trigonal Bi2O3 (space group #164) by GW (G0W0 from PBE) → calculated smallest direct gap 2.015 eV [lab value: Bi2O3 (β, tetragonal, P-421c): band gap = 2.58 eV]
trigonal InAlN2 (space group #156) by HSE06 → calculated band gap 2.09 eV [lab value: Al0.5In0.5N (alloy, wurtzite, P63mc): optical gap = 2.56 eV (film, sputtered on sapphire, degenerate n-type 10^20-10^21 cm-3, Burstein-Moss shifted)]
monoclinic HfTiC2 (space group #12), ε_biax = +2.4% in the (100) plane by r2SCAN → density of states within about 0.2 eV of the Fermi level 0.131 states/eV per atom, mean in-plane stress, positive in tension 12.23 GPa
monoclinic Sc3AlGaN5 (space group #8) by PBEsol → density 4.845 g/cm³, mean distance to the nearest neighbour 2.123 Å, lattice constant a 10.23 Å, lattice constant b 3.091 Å, lattice constant c 7.514 Å, β of the conventional cell 119.5 °
orthorhombic Sr3HfSn2S9 (space group #65) by PBEsol → formation energy -1.14 eV/atom
KBe2BO3F2 (space group R32), +0.8% uniaxial strain along [11-20] by PBEsol → volume 11.9 Å³/atom [lab value: unstrained KBe2BO3F2 (R32): volume = 11.78 Å³/atom (diffraction)]
tetragonal TaNbCo6 (space group #123) by MACE-MPA-0 (machine-learned potential) (remark: without LO-TO splitting) → highest zone-center phonon 240 cm-1
hexagonal Eu2AgCuAs2 (space group #187), same cell size and shape as Eu2AgCuP2 by SCAN → largest spin moment on one atom 6.611 μB
orthorhombic Al4PAs2Sb (space group #25), +2.4% strain along the [100] axis, no transverse cell relaxation by PET-MAD-S 1.6 (machine-learned potential) → energy relative to the unstrained cell 4.865 meV/atom, uniaxial stress, positive in tension 2.691 GPa
SrMg4Si3 (space group P4/mmm) by PBE (remark: doubtful: it includes the strain energy of another functional's geometry) → formation energy -0.29 eV/atom
trigonal GeBi4Te7 (space group #164), at a pressure of 1 GPa by HSE06@PBE → calculated smallest direct gap 0.587 eV [lab value: GeBi4Te7 (P-3m1) at ambient pressure: band gap = 0.21 eV (powder, temperature dependence of resistivity in the intrinsic region)]
orthorhombic SnHfO4 (space group #30) by PBEsol → density 8.332 g/cm³, mean distance to the nearest neighbour 2.030 Å, lattice constant a 5.208 Å, lattice constant b 4.860 Å, lattice constant c 5.689 Å, mean distance from the Hf site to its 6 nearest neighbours 2.086 Å